First-principles data

* cubic CdF2: DFT (PBE) volume 14 Å^3/atom; vs experimental value: volume = 13.03 Å³/atom (diffraction)
* Zn4SeTe3 in #160, +1.5% [0001] uniaxial strain: Stillinger-Weber (force field) volume 27 Å^3/atom
* AlAg2Co in #166: DFT (PBEsol) volume 15 Å^3/atom
* AgInO in #15: SevenNet-0 (machine-learned potential) volume 20 Å^3/atom